- La2Pd2GeAs (No. 187), at 2 GPa: r2SCAN+D3(BJ)-ATM+SOC electronic DOS in a window of about ±0.2 eV centered on the Fermi energy 0.548 states/eV per atom
- La4O4TeS (Cmmm), +0.8% biaxial strain in the (100) plane: HSE06 hybrid DFT computed minimum direct band gap 3.375 eV
- AgBS2 (No. 4): GGA-PBEsol (remark: without LO-TO splitting) top zone-centre optical mode 888 cm-1
- PbZn4SSe4 (No. 119): WC effective mass of electrons 0.51 mₑ
- Zn4SSeTe2 (No. 156): GGA-PBEsol elastic modulus C13 34.81 GPa, elastic modulus C33 111.1 GPa, elastic modulus C44 22.18 GPa, Hill-averaged Poisson ratio 0.304, polycrystalline longitudinal elastic wave velocity vl 4.162 km s⁻¹, isotropic aggregate VS 2.210 km s⁻¹
- SnHfSiGeO7 (No. 1): AK13 computed VBM–CBM gap 4.0 eV
- ZrSn2S4Se2 (No. 8), (010)-plane biaxial strain: +1.5%: rVV10 (remark: without LO-TO splitting) top zone-centre optical mode 306 cm-1
- CdZnGeS4 (No. 82): GGA-PBEsol V/N 22 A^3/atom
- KBiS2 (No. 164): M11-L optical transition energy (median) 4.653 eV
- In2Al2AsSb3 (R3m): GGA-PBEsol formation energy -0.1 eV per atom
- CdHg3Te4 (No. 121): MS2 (remark: doubtful: it includes the strain energy of another functional's geometry) formation energy -0.2 eV per atom
- Sr2AsCl (No. 166): GGA-PBEsol elastic modulus C13 19.44 GPa, elastic modulus C33 39.31 GPa, elastic modulus C44 19.02 GPa, Hill-averaged Poisson ratio 0.247, polycrystalline longitudinal elastic wave velocity vl 3.787 km s⁻¹, isotropic aggregate VS 2.194 km s⁻¹
- TiSnPt2S7Te (No. 8): r2SCAN+D3(BJ) V/N 21 A^3/atom
- YGaH6 (No. 166), (0001)-plane biaxial strain: +1%: HSE06 hybrid DFT (remark: without LO-TO splitting) top zone-centre optical mode 1646 cm-1
- Cd4SSeTe2 (Amm2): r2SCAN meta-GGA formation energy -0.7 eV per atom
- MgSiO3 post-perovskite, +1.12% [010]/[100] shear strain: rigid-ion Morse (force field) (remark: without LO-TO splitting) top zone-centre optical mode 935 cm-1 [measured: unstrained MgSiO3 (R-3): highest zone-centre phonon 802 cm⁻¹ (powder, 293 K, Raman spectroscopy)]
- ZnAlAsSe (R3m), -1.5% biaxial strain in the (0001) plane, other dimensions held: BEEF-vdW strain-induced change in total energy 5.284 meV per atom, avg. in-plane stress (+ = tension) -2.357 GPa
- ZnS (No. 156), (11-20)-plane biaxial strain: -1%: MACE-MPA-0 (machine-learned potential) strain-induced change in total energy 1.614 meV per atom, avg. in-plane stress (+ = tension) -1.287 GPa
- K2PtS2 (Cmc21): N12 (remark: doubtful) directionally averaged hole effective mass (harmonic mean) 2.085 mₑ
- Sc2C (P-3m1), +1% biaxial strain in the (0001) plane: DFT-LDA lowest ω_opt(Γ) (< 0 if imaginary) 213.8 cm-1
- VRuSi (No. 107), at the lattice parameters of MoRuSi: r2SCAN meta-GGA electronic DOS in a window of about ±0.2 eV centered on the Fermi energy 0.786 states/eV per atom, Fermi-surface average of vF 2.922 10⁵ m/s, directionally averaged bare plasma frequency 4.059 eV, intraband plasma frequency ωp (E ∥ ab) 3.718 eV, free-carrier plasma energy in the c direction 4.665 eV, ρ0λ averaged over transport directions 10.98 10⁻¹⁶ Ω m²
- Cu2ZnTiS4 (No. 121): DFT-LDA formation energy -0.9 eV per atom
- CrB-type NiB, -3% strain applied along the [010] axis: r2SCAN meta-GGA distance from B to its farthest first-shell neighbor 1.773 Å, average strain perpendicular to the loading direction 1.015 %
- tetragonal AgInS2: SevenNet-l3i5 (machine-learned potential) V/N 25 A^3/atom [measured: volume 24.16 Å³/atom (diffraction)]
- Y2Ir2Cu (No. 71): GGA-PBEsol V/N 19 A^3/atom
- Hg4SSe2Te (P-4m2): Stillinger-Weber (force field) lowest ω_opt(Γ) (< 0 if imaginary) 41.34 cm-1
- TiSn3S6Te2 (No. 156), -1.5% strain applied along the [11-20] axis: rVV10 (remark: without LO-TO splitting) top zone-centre optical mode 326 cm-1
- CsPSSe2 (Immm), +0.8% uniaxial strain along [100]: HSE06 hybrid DFT distance from S to its farthest first-shell neighbor 2.140 Å, average strain perpendicular to the loading direction -0.109 %
- NaAgSe (No. 216): GGA-PBEsol V/N 22 A^3/atom
- Li2MgCd (No. 225), at the lattice parameters of Li2MgIn: vdW-DF-cx electronic DOS in a window of about ±0.2 eV centered on the Fermi energy 0.358 states/eV per atom, Fermi-surface average of vF 9.833 10⁵ m/s
- GaS (No. 58): r2SCAN meta-GGA computed VBM–CBM gap 2.1 eV [measured: GaS (2H beta layered hexagonal, P63/mmc): band gap 2.58 eV (300 K, optical absorption)]
- KLi2F3 (Immm), +1.6% biaxial strain in the (010) plane: DFT-LDA lowest ω_opt(Γ) (< 0 if imaginary) 127.3 cm-1